Computed values

| Formula | Symmetry | Theory | Result | observed |
|---|---|---|---|---|
| La₃GeTe₂ | P3̄m1 | LDA | calculated bandgap energy 0.0 eV | - |
| YZrCu | P4/nmm | PBEsol | C33 142.5 GPa; C44 28.73 GPa; Poisson's ratio (Voigt–Reuss–Hill average) 0.345; longitudinal sound velocity v_l (polycrystalline) 4.307 km s⁻¹; shear sound speed (polycrystalline) 2.096 km s⁻¹; Debye characteristic temperature from elastic data 251.2 K | - |
| NaHS | P21/m | HSE06 | ρ 1.792 g/cm^3; average nearest-neighbor distance ⟨d_NN⟩ 1.779 Å; lattice parameter a 3.933 Å; lattice constant b 4.488 Å; c 5.973 Å; β (conventional cell) 99.80 degrees | a = 3.916, b = 4.454, c = 5.938 Å (4 K, neutron powder diffraction, on the paper's own axes); NaHS (rhombohedral, R-3m): density = 1.79 g/cm³ |
| BaPtF | R3̄m | PET-MAD-S 1.6 (machine-learned potential) | lowest Γ-point phonon frequency excluding acoustic modes (imaginary reported as negative) 60.71 cm⁻¹ | - |